Gd2O2Se (gadolinium oxyselenide) in P-3m1, uniaxial [0001] strain of -3.6% by MACE-MPA-0 (machine-learned potential) -> mean atomic volume 18.0 Å3/atom; vs lab value: unstrained Gd2O2Se (P-3m1): volume = 17.81 Å³/atom (diffraction)
B2PN in P-4m2 by PET-OMat-S (machine-learned potential) -> mean atomic volume 8.8 Å3/atom
NbW3Se8 in Pmm2 by rev-vdW-DF2 -> mean atomic volume 20.9 Å3/atom
AlAs4Ga4P in R3m by DFT (PBEsol) -> mean atomic volume 22.2 Å3/atom
As2In6P3Sb in P-4m2, 2 GPa by PET-OMAD-S (machine-learned potential) -> mean atomic volume 26.8 Å3/atom
Fe3NiSi in P2_13, ε_biax = +1.2% in the (001) plane by DFT (PBEsol) -> mean atomic volume 11.0 Å3/atom
CoNiPt2Si2 in R3m, 3 GPa by DFT (PBEsol) -> mean atomic volume 13.9 Å3/atom
HfN3Ti2 in P2/m by DFT (PBE) -> mean atomic volume 10.4 Å3/atom
TiCoSi in Pnma by DFT (PBEsol) -> mean atomic volume 12.6 Å3/atom
BiFeMn in P-62m by DFT (r2SCAN) -> mean atomic volume 18.7 Å3/atom
C2N3Nb2Ti3 in R3m by SCAN -> mean atomic volume 10.3 Å3/atom
GaN (gallium(III) nitride) in R-3m by DFT (PBE) -> mean atomic volume 12.4 Å3/atom; vs lab value: GaN (P63mc): volume = 11.52 Å³/atom (diffraction)
GaInO3 in P6_3/mmc by vdW-DF2 -> mean atomic volume 12.9 Å3/atom; vs lab value: volume = 11.42 Å³/atom (diffraction)
HgMgTe10 in C2/m by DFT (LDA) -> mean atomic volume 31.1 Å3/atom
stannite Cu2GeHgS4, ε_biax = -1% in the (001) plane by DFT (PBEsol) -> mean atomic volume 19.4 Å3/atom; vs lab value: unstrained Cu2GeHgS4 (I-42m): volume = 19.84 Å³/atom (diffraction)
AlN in Fm-3m by SCAN -> mean atomic volume 8.2 Å3/atom; vs lab value: AlN (P63mc): volume = 10.43 Å³/atom (diffraction)
cubic double perovskite Br6Cs2InSb, ε_biax = -2% in the (111) plane by DFT (PBEsol) -> mean atomic volume 37.7 Å3/atom
InNTi3 in Pm-3m by SevenNet-0+D3(BJ) (machine-learned potential) -> mean atomic volume 14.3 Å3/atom
LiNbO3-type lithium tantalate by DFT (PBE) -> mean atomic volume 10.9 Å3/atom; vs lab value: volume = 10.56 Å³/atom (diffraction)
CuCl2 (cupric chloride) in P4/mmm by DFT (LDA) -> mean atomic volume 22.5 Å3/atom; vs lab value: CuCl2 (C2/m): volume = 21.92 Å³/atom (diffraction)
WMoN2 in Imm2, +3.6% biaxial strain in the (001) plane by DFT (PBE) -> mean atomic volume 10.8 Å3/atom
Pb3Si5 in Amm2 by DFT (PBEsol) -> mean atomic volume 26.5 Å3/atom
B2LuOs3 in P6/mmm, ε_biax = +0.8% in the (10-10) plane by PET-MAD-S 1.6 (machine-learned potential) -> mean atomic volume 13.2 Å3/atom; vs lab value: unstrained B2LuOs3 (P6/mmm): volume = 13.16 Å³/atom (diffraction)
CeO6Th2 in Immm, uniaxial [001] strain of +1.6% by r2SCAN+D4 -> mean atomic volume 14.2 Å3/atom
orthorhombic zinc silicon nitride, 5 GPa by PET-OMat-S (machine-learned potential) -> mean atomic volume 10.3 Å3/atom
C8Hf3Si5 in P-4 by DFT (r2SCAN) -> mean atomic volume 12.3 Å3/atom
Cl2F3Li5 in R-3m, 3 GPa by MACE-MPA-0 (machine-learned potential) -> mean atomic volume 11.4 Å3/atom
C4MgOs2V in P4mm by DFT (PBE) -> mean atomic volume 11.9 Å3/atom
Hf2Pd in I4/mmm by RPBE -> mean atomic volume 20.0 Å3/atom; vs lab value: volume = 19.48 Å³/atom (diffraction)
CdO2Sn in P4/nmm by rev-vdW-DF2 -> mean atomic volume 17.9 Å3/atom
Nb2SeTe7W2 in P3m1 by rev-vdW-DF2 -> mean atomic volume 25.4 Å3/atom
Pb2ZrTiO6 (PZT 50/50) in P4mm by MACE-MPA-0+D3(BJ) (machine-learned potential) -> mean atomic volume 14.0 Å3/atom